How well do first-principles methods describe Gd4GeI6 (C2/c)?

Volume. Experiment gives 35.63 Å³/atom (293 K, diffraction). Calculations give 35.7 Å³/atom with r2SCAN+rVV10.